First-principles data

## Cr2NiSn3 [Cmmm]
BEEF-vdW results
volume: 19.9 Å³ per atom

## intermetallic TiPtGa [No. 194]
r²SCAN results
volume: 15.2 Å³ per atom

## indium gallium yttrium nitride (In4GaYN6) [No. 143]
AM05 results
volume: 15.3 Å³ per atom

## lithium bismuth oxide (LiBiO2) [No. 11]
LDA results
volume: 14.1 Å³ per atom
experiment: LiBiO2 (Ibam): volume 14.51 Å³/atom (diffraction)